First-principles data

1. GaHfNbO₆ (space group Pc): hybrid DFT (HSE06) magnetic moment 0.0 μ_B/atom
2. CsBaCdGaTe4 (space group C2/c), temperature: 300: Boltzmann equation in PET-MAD, on a structure that the potential relaxed and DFT didn't mean LTC at room temperature (phonon Boltzmann equation, machine-learned force field) 0.30 W m-1 K-1, lattice thermal conductivity (LTC) along the highest-LTC direction, MLFF-based BTE, 300 K 0.34 W m-1 K-1, κL along the lowest-κ direction at room temperature (MLIP, BTE) 0.27 W m-1 K-1, κL,max/κL,min at room temperature (MLIP, BTE) 1.25, isotopically pure mean κL at room temperature (MLIP, BTE) 0.30 W m-1 K-1, mean relative phonon linewidth at room temperature (BTE, machine-learning potential) 4.95 %
3. AgCu₂TaTe₄ (space group P4̄2m): r2SCAN+rVV10 shear modulus 19 GPa, elastic modulus 47 GPa
4. N₃NaSi₂ (space group Cmc2₁): r2SCAN+rVV10 V/N 10 Å³/atom [lab value: volume 10.59 Å³/atom (293 K, diffraction)]
5. rock-salt InN: hybrid DFT (HSE06) magnetic moment 0.0 μ_B/atom
6. Au₄Cd₃Mg (space group Im3̄m): DFT (r2SCAN) spin polarization P of the electric current (P < 0 for minority spin) 0.00 %, smallest principal value of the plasma frequency tensor 8.54 eV, max. eigenvalue of the ωp tensor 8.54 eV, bulk resistivity times mean free path, ρ0λ 10.0 10⁻¹⁶ Ω m², resistivity × electron MFP, best axis 10.0 10⁻¹⁶ Ω m², ρ0λ along the worst transport axis 10.0 10⁻¹⁶ Ω m²
7. B₉Br₈N₉Ni₄ (space group P3m1): r2SCAN+rVV10 (remark: the magnetic order is undecided) site magnetic moment (max.) 1.55 Bohr magnetons, magnetic polarization J 0.20 T, energy advantage of parallel spin alignment over the best alternative arrangement 0.0 meV per magnetic atom
8. O₄SeSi (space group P2₁/c), (001) surface: r2SCAN+rVV10 ionization potential 7.0 eV
9. Au₆Ge₆Li₄Rh (space group Im3̄m): DFT-PBEsol B0 106 GPa
10. Ba₉O₂₅Pb₁₆S₁₄Se₂Ti₂Zr₆ (space group Fmm2), gap: HSE06, wavelength: 325, period: 89, width: 27, height: 134: Meep, on r2SCAN with the gap of HSE06 wire-grid polarizer extinction ratio at 325 nm 30.3 dB, WGP transmittance at 325 nm 64 %
11. Ca₃O₄V (space group Pm3̄m), temperature: 300: Boltzmann equation in PET-OMat, on a structure that the potential relaxed and DFT didn't fractional contribution of the wave-like channel to κph at room temperature from the BTE using a machine-learning potential (MLP) 3.17 %, relative contribution of four-phonon processes to the scattering of heat-carrying modes at room temperature, from the Boltzmann transport equation with a machine-learned potential 14.7 %, phonon mean free path at which the normalized cumulative κL reaches 0.5 (BTE with an MLFF, T = 300 K) 76.6 nm, 300 K lattice thermal conductivity (LTC) along a from the Peierls–Boltzmann equation using a machine-learned potential 11.05 W m-1 K-1, κph,b (300 K, MLIP + BTE) 11.05 W m-1 K-1, lattice thermal conductivity κL in the c direction at room temperature from the phonon BTE with a machine learning interatomic potential 11.05 W m-1 K-1
12. BaInO₃ (space group Pm3̄m): DFT (r2SCAN) site magnetic moment (max.) 0.33 Bohr magnetons, magnetic polarization J 0.15 T, magnitude of the spin polarisation P at the Fermi energy 100 %, energy advantage of parallel spin alignment over the best alternative arrangement 20 meV per magnetic atom
13. Ca₃Hg₂Se₃ (space group P4/mmm): r2SCAN+rVV10 density ρ 6.06 g/cm³, energy above the lowest-energy combination of other phases 44 meV/atom, cohesive energy Ec 3.74 eV atom⁻¹, density of states at the Fermi energy 0.05 per eV per atom
14. BY (space group R3̄m): r2SCAN with the coupling to phonons r2SCAN electronic specific heat coefficient γ, including any spin-orbit correction 7.36 mJ/(mol K²)
15. Ac₄Ge₃ (space group I4̄3d): hybrid DFT (HSE06) calculated VBM–CBM gap 0.0 eV
16. As₄GeSe₈ (space group F4̄3m): hybrid DFT (HSE06) calculated VBM–CBM gap 0.9 eV
17. Se₄SiV₂ (space group Pnma): DFT (r2SCAN) magnetic moment 0.0 μ_B/atom
18. BiGa₂KNaSb₇ (space group Pmn2₁), temperature: 600, bands: hse06, carriers: electrons, doping: 19: strained cells' stresses (r2SCAN) longitudinal elastic constant cl (input to AMSET) 44 GPa
19. CsCl-type PdZn: DFT (r2SCAN) density ρ 10.25 g/cm³, cohesive energy Ec 3.37 eV atom⁻¹, density of states at the Fermi energy 0.387 per eV per atom
20. IrMgPm (space group P2₁/m): DFT (r2SCAN) Drude plasma frequency calculated with r2SCAN 2.70 eV, r2SCAN resistivity of a square wire of width 8 nm at room temperature 43.6 μΩ-cm, phonon-limited resistivity at 77 K from the Ziman formula (r2SCAN) 7.09 μΩ-cm, Drude relaxation time at room temperature (r2SCAN) 18.7 fs, r2SCAN phonon-limited TCR at room temperature 0.350 % per K, maximum-to-minimum directional resistivity ratio from the r²SCAN functional 2.39
21. B2 CsF: r2SCAN+rVV10 formation energy per atom -2.9 eV atom⁻¹ [lab value: CsF (Fm-3m): formation enthalpy -553.4 kJ/mol (298.15 K, evaluated thermochemical data)]
22. ScMn6Si6 (space group P6/mmm): DFT (r2SCAN) magnetic moment 0.0 μ_B/atom
23. SrSiO3 (space group P-1): DFT (r2SCAN) phononic thermal conductivity κph parallel to the crystallographic a axis at room temperature from the BTE at the r2SCAN level 2.24 W m-1 K-1, κph(300 K) parallel to b from the Peierls–Boltzmann equation at the r²SCAN level 2.40 W m-1 K-1, lattice thermal conductivity along [001] at room temperature obtained by solving the BTE with r2SCAN force constants 2.28 W m-1 K-1, cutoff MFP giving half of the total lattice thermal conductivity at room temperature by the BTE with the r2SCAN meta-GGA 31.2 nm, Tr(κL)/3 of the isotopically pure material at room temperature (BTE, r2SCAN functional) 2.44 W m-1 K-1, four-phonon (4ph) share of scattering among the phonons responsible for heat transport at room temperature from the Peierls–Boltzmann equation in r2SCAN 6.2 %
24. O₁₂PbW₄ (space group Im3̄m): phonons alone in r2SCAN, at 300 K electronic mean free path ℓ at room temperature calculated with r²SCAN 14.1 nm